Computed values

[GGA-PBE] In3GaPAs3 [No. 38]: unit-cell parameter a = 4.255 Å, unit-cell edge length b = 8.524 Å, unit-cell parameter c = 12.06 Å
[r²SCAN] Si2CGe [R3m], (11-20) surface, 5.2 Å film (remark: doubtful: it includes the strain energy of another functional's geometry): surface energy = 0.86 J m⁻²
[DFT-LDA] In2SiS [R3m], (11-20) surface, 8.5 Å film: surface energy = 0.50 J m⁻²
[DFT-LDA] BiSnSbTe4 [No. 160]: ΔEf = -0.21 eV/atom
[GGA-PBEsol] GeSi2N4 [P21/m]: mean Ge–neighbor distance (4 nearest neighbors) = 1.830 Å
[r²SCAN] quartz-type GeO2: volume = 13.6 Å³/atom; vs lab value: volume 13.53 Å³/atom (diffraction)
[GGA-PBEsol] AlGa3InP5 [No. 160]: calculated bandgap energy = 1.10 eV
[GGA-PBEsol] fluorite-type Al2Pt [No. 225], Pb on the Al site (Pb_{Al}), 1/16 substitution (remark: doubtful: it includes the strain energy of another functional's geometry): substitution energy = 1.71 eV